First-principles data

[PBEsol] NiP₃Si₂ (Imm2), +3% uniaxial strain along [001], other dimensions held: density of states within about 0.2 eV of the Fermi level = 0.226 states/eV per atom, energy relative to the unstrained cell = 8.200 meV/atom, uniaxial stress, positive in tension = 5.197 GPa
[PBEsol+DMFT] YCoNi3Sn6 (Cm), -3% biaxial strain in the (001) plane: largest lasting moment of a d shell in the paramagnet = 0.142 μB, largest instantaneous moment of a d shell = 1.328 μB, mass enhancement of the quasiparticles = 1.185
[mBEEF] Ga₅IrNb (P4/mmm): density of states within about 0.2 eV of the Fermi level = 0.448 states/eV per atom
[r²SCAN0] anticotunnite Li₂O, -1.5% uniaxial strain along [001]: calculated band gap = 9.08 eV; vs measured: unstrained Li2O (Fm-3m): optical gap 6.6 eV (optical absorption)
[PBEsol] CaF₆LuRb (P6̄): shear modulus (Hill average) = 35.88 GPa, Young's modulus (Hill average) = 93.50 GPa, Poisson's ratio (Hill average) = 0.303, longitudinal speed of sound in a polycrystal = 4.719 km/s, transverse speed of sound in a polycrystal = 2.508 km/s
[HISS] Ru2NiSn (P4/mmm): calculated band gap = 0.00 eV
[r²SCAN] Cs₂FN₂ (C2/m): energy of formation = -1.28 eV/atom
[r²SCAN] Br₆In₂RbY (R3), +1.6% biaxial strain in the (10-10) plane: volume = 39.8 Å³/atom
[HSE06] MgPb₃S₄ (P4/mmm), +2% biaxial strain in the (001) plane: calculated band gap = 0.89 eV
[HSE06+D3] ordered Ga₀.₈₇₅Al₀.₁₂₅Se₀.₆₂₅S₀.₃₇₅ (P3m1), at 1 GPa: calculated smallest direct gap = 2.238 eV
[rVV10] SSe₃SnZr (Cm): density of states within about 0.2 eV of the Fermi level = 0.278 states/eV per atom
[r²SCAN] NRu₂ (I4₁/amd): density of states within about 0.2 eV of the Fermi level = 1.186 states/eV per atom
[HISS] Ni₉TiYZr (R3m), -2% biaxial strain in the (0001) plane: density of states within about 0.4 eV of the Fermi level = 0.552 states/eV per atom
[r²SCAN] ordered LaP₂O₄Br₀.₅Cl₀.₅ (I4/mmm) (remark: doubtful: the gap is so narrow that the bands may be crossed or inverted): calculated band gap = 0.07 eV
[MS1] C4H20B4Cl2N2O6 (P-1), at 3 GPa (remark: doubtful): hole mass (harmonic mean over directions) = 5.545 m_e
[RPA@PBEsol] CoFe₅Mn₂ (P3m1) (remark: doubtful: it includes the strain energy of another functional's geometry): energy of formation = 0.16 eV/atom
[SevenNet-0 (machine-learned potential)] CrIrO₆Tl (P312) (remark: without LO-TO splitting): top optical phonon = 591 cm-1
[PET-MAD-S 1.6+D3(BJ) (machine-learned potential)] Br₃FH₂In₂ (P3m1) (remark: without LO-TO splitting): top optical phonon = 934 cm-1
[r²SCAN] RuPdNi2B2 (Fmm2), -2.4% biaxial strain in the (010) plane, other dimensions held: calculated band gap = 0.00 eV
[r²SCAN] FeV₁₅ (Cmmm), at 16 GPa: lattice constant a = 5.790 Å, lattice constant b = 8.186 Å, lattice constant c = 8.197 Å, density = 7.009 g/cm³, mean distance to the nearest neighbour = 2.486 Å, shortest distance from V to its first shell of neighbours = 2.453 Å
[r²SCAN-L] AsFePd (P4/nmm), on the lattice of FePdP: density of states within about 0.2 eV of the Fermi level = 0.695 states/eV per atom, spin polarisation near the Fermi level = -74.97 %, largest spin moment on one atom = 1.134 μB
[PBEsol] CoPt (Amm2): calculated band gap = 0.00 eV; vs measured: CoPt (phase not stated): band gap 0 eV (metallic, no gap)
[rVV10] C₇H₈N₄S (P2₁), at 2 GPa: calculated smallest direct gap = 2.390 eV
[r²SCAN+rVV10] TiSn2S6 (P-31m): density = 3.982 g/cm³, mean distance to the nearest neighbour = 2.491 Å, lattice constant a = 6.247 Å, lattice constant c = 5.895 Å, mean distance from the Ti site to its 6 nearest neighbours = 2.471 Å